Simulation summary

GW (G0W0@PBE) predicts that MoWSe2S2 (P-6m2) (2/2 SL) (remark: doubtful) has a calculated energy band gap of 1.2 eV. As measured, MoWSe2S2 (alloy, P63/mmc) has an optical gap of 1.74 eV (nanostructure, UV-Vis absorbance).
r²SCAN gives a two-dimensional structure of MoSe2 (molybdenum diselenide) (bilayer, 0° twist, Se atop Se) an electron affinity χ of 4.0 eV.
r²SCAN gives InAlScYN4 (Cm) (1/1 SL) a formation energy per atom of -1.3 eV atom⁻¹.
LDA predicts that a two-dimensional structure of Bi2Te3 (bismuth telluride) (2L, θ = 180°, Te atop Te) has an electron affinity χ of 4.6 eV.
GGA-PBEsol gives ZnLi2O2 (P-3m1) a crystallographic density Dx of 4.271 g/cm^3, a mean nearest-neighbour distance of 1.962 Å, a lattice parameter along the a axis of 3.128 Å, a lattice constant c of 5.106 Å and a mean interatomic distance between zinc and its 6 nearest neighbouring atoms of 2.180 Å.
PBE+D3(BJ) predicts that a two-dimensional structure of VTeSe (bilayer, 180° twist, Se on top of V) (remark: doubtful) has an average DOS within approximately ±0.2 eV of the Fermi level of 0.343 states/eV per atom and a DOS spin polarization near EF of -25.71 %.
rVV10 predicts that a two-dimensional structure of SnS2 (tin disulfide) (parallel bilayer, S-on-Sn stacking) has an ionization potential of 6.8 eV.
WC predicts that TiZrSi2N4O2 (P1) (1/1 SL) has a volume of 14 Å3/atom.
PET-OMAD-S (machine-learned potential) gives Ti2Zr2SiGe (C2/m) (2 + 2 superlattice) a volume of 18 Å3/atom.
EAM (force field) gives PtNiFe6 (P4/mmm) (1/1 SL) (remark: doubtful: it relaxed to a cell whose proportions differ from the given one's by over 8%) a C44 of 124.1 GPa, a Poisson's ratio (Voigt–Reuss–Hill average) of 0.319, a polycrystalline longitudinal sound velocity of 5.309 km s⁻¹, a polycrystalline transverse sound velocity of 2.737 km s⁻¹ and a Debye temperature derived from elastic moduli of 403.9 K.
LDA predicts that Ba2AsPBr2 (P1) (1/1 SL) (remark: doubtful: it includes the strain energy of another functional's geometry) has a formation energy per atom of -1.1 eV atom⁻¹.
GGA-PBE gives NiPdSi2 (Pmn2_1) a crystallographic density Dx of 6.699 g/cm^3, a mean nearest-neighbour distance of 2.357 Å, a lattice parameter along the a axis of 3.410 Å, a lattice parameter b of 5.434 Å, a lattice constant c of 5.921 Å and a mean interatomic distance between silicon and its 8 nearest neighbouring atoms of 2.518 Å.